{"formula": "Cu2HgGeS2Te2", "sg": "C2, monoclinic", "xc": "vdW-DF2", "lowest optical-branch frequency at the BZ center (negative for an imaginary mode) [cm⁻¹]": 33.50}
{"formula": "CsKMgSe2", "sg": "I-4m2, tetragonal", "xc": "PBEsol", "lowest optical-branch frequency at the BZ center (negative for an imaginary mode) [cm⁻¹]": 13.20, "one-third of the trace of the high-frequency dielectric tensor": 4.533, "strong-absorption onset (α = 10 μm⁻¹) [eV]": 2.703, "optical reflectance for 589 nm light [%]": 19.47, "RI at 589 nm": 2.571, "extinction coefficient at 589 nm": 0.137}
{"formula": "Nb3VP4", "sg": "P3m1, trigonal", "xc": "PBEsol", "lowest optical-branch frequency at the BZ center (negative for an imaginary mode) [cm⁻¹]": 122.8}
{"formula": "CdBi2Te2Se2", "sg": "C2", "xc": "PET-OMat-S (machine-learned potential)", "lowest optical-branch frequency at the BZ center (negative for an imaginary mode) [cm⁻¹]": 36.55}
{"formula": "MgAlGaSnAs4", "sg": "I-4", "case": "at 1 GPa", "xc": "r²SCAN", "lowest optical-branch frequency at the BZ center (negative for an imaginary mode) [cm⁻¹]": 74.96}
{"formula": "YTiMoIr2", "sg": "I-4m2, tetragonal", "xc": "PBEsol", "lowest optical-branch frequency at the BZ center (negative for an imaginary mode) [cm⁻¹]": 112.9, "basal-plane resistivity due to electron-phonon scattering at 300 K [μΩ cm]": 23.39, "phonon-induced electrical resistivity in the c direction at 300 K [μΩ cm]": 40.84, "electron-phonon coupling constant λ": 0.396, "electron MFP at 300 K [nm]": 5.801}
{"formula": "SrGe4O9", "sg": "C2, monoclinic", "xc": "PBEsol", "lowest optical-branch frequency at the BZ center (negative for an imaginary mode) [cm⁻¹]": 66.20, "one-third of the trace of the high-frequency dielectric tensor": 3.555, "static refractive index n(0) averaged over directions": 1.885}
{"formula": "YZrZn2", "sg": "Fm-3m, cubic", "xc": "SevenNet-l3i5 (machine-learned potential)", "lowest optical-branch frequency at the BZ center (negative for an imaginary mode) [cm⁻¹]": 123.7}
{"formula": "L12 Ni3Fe", "sg": "Pm-3m, cubic", "case": "ε_biax = +2.4% in the (001) plane", "xc": "r²SCAN", "lowest optical-branch frequency at the BZ center (negative for an imaginary mode) [cm⁻¹]": 185.9}
{"formula": "Sr2Mn2OTe2F2", "sg": "I4/mmm", "case": "-1.5% uniaxial strain along [110], other dimensions held", "xc": "CHGNet 0.3.0 (machine-learned potential)", "lowest optical-branch frequency at the BZ center (negative for an imaginary mode) [cm⁻¹]": 37.56}
{"formula": "BaVN2", "sg": "P4/nmm, tetragonal", "xc": "PBEsol", "lowest optical-branch frequency at the BZ center (negative for an imaginary mode) [cm⁻¹]": -107.0}
{"formula": "Rb3InI4", "sg": "Cmmm, orthorhombic", "xc": "r²SCAN", "lowest optical-branch frequency at the BZ center (negative for an imaginary mode) [cm⁻¹]": 19.50, "one-third of the trace of the high-frequency dielectric tensor": 3.214, "static refractive index n(0) averaged over directions": 1.793}
{"formula": "CdHg5Se2Te4", "sg": "Cm, monoclinic", "xc": "PBEsol", "lowest optical-branch frequency at the BZ center (negative for an imaginary mode) [cm⁻¹]": 20.02}
{"formula": "Sr2OPo", "sg": "P4/nmm", "xc": "r²SCAN", "lowest optical-branch frequency at the BZ center (negative for an imaginary mode) [cm⁻¹]": 40.43, "one-third of the trace of the high-frequency dielectric tensor": 5.281, "static refractive index n(0) averaged over directions": 2.298}
{"formula": "WFe3Si2", "sg": "P4/mmm, tetragonal", "case": "-0.75% axial strain in the [100] direction", "xc": "r²SCAN", "lowest optical-branch frequency at the BZ center (negative for an imaginary mode) [cm⁻¹]": 131.2}
{"formula": "NaInZrF6", "sg": "P312", "xc": "PET-MAD-S 1.6 (machine-learned potential)", "lowest optical-branch frequency at the BZ center (negative for an imaginary mode) [cm⁻¹]": 39.90}
{"formula": "Cs2TeO4", "sg": "I4/mmm, tetragonal", "case": "at the lattice parameters of Rb2TeO4", "xc": "r²SCAN", "lowest optical-branch frequency at the BZ center (negative for an imaginary mode) [cm⁻¹]": 98.93, "one-third of the trace of the high-frequency dielectric tensor": 3.946, "static refractive index n(0) averaged over directions": 1.986, "birefringence (n_e − n_o)": -0.076}
{"formula": "Hf3ScAg4", "sg": "I4mm, tetragonal", "xc": "MACE-MPA-0 (machine-learned potential)", "lowest optical-branch frequency at the BZ center (negative for an imaginary mode) [cm⁻¹]": 61.12}
{"formula": "LuTaO4", "sg": "Cmcm, orthorhombic", "xc": "r²SCAN", "lowest optical-branch frequency at the BZ center (negative for an imaginary mode) [cm⁻¹]": 87.69, "one-third of the trace of the high-frequency dielectric tensor": 3.413, "static refractive index n(0) averaged over directions": 1.847, "expt.": "LuTaO4 (M'-type fergusonite, P2/a, P2/c): electronic permittivity 4.18 (ceramic, 300 K, infrared reflectivity fit)"}
{"formula": "Mg3HgTe4", "sg": "P-43m", "case": "+3% uniaxial strain along [001]", "xc": "PET-OMat-S (machine-learned potential)", "lowest optical-branch frequency at the BZ center (negative for an imaginary mode) [cm⁻¹]": 31.78}
{"formula": "In3Se2S2", "sg": "C2/m, monoclinic", "case": "ε_biax = -4.5% in the (001) plane", "xc": "r²SCAN", "lowest optical-branch frequency at the BZ center (negative for an imaginary mode) [cm⁻¹]": 62.41}
{"formula": "LiBaBO3", "sg": "C2/m, monoclinic", "xc": "SevenNet-0 (machine-learned potential)", "lowest optical-branch frequency at the BZ center (negative for an imaginary mode) [cm⁻¹]": -177.6}
{"formula": "TaHfMo4", "sg": "P-3m1", "xc": "PET-OMat-S (machine-learned potential)", "lowest optical-branch frequency at the BZ center (negative for an imaginary mode) [cm⁻¹]": 119.6}
{"formula": "B2NP", "sg": "Pmn2_1, orthorhombic", "xc": "PET-OMat-S (machine-learned potential)", "lowest optical-branch frequency at the BZ center (negative for an imaginary mode) [cm⁻¹]": 236.9, "directionally averaged lattice thermal conductivity κ_L at 300 K [W/(m K)]": 66.37, "directionally averaged lattice thermal conductivity at 300 K without isotope scattering [W/(m K)]": 70.24}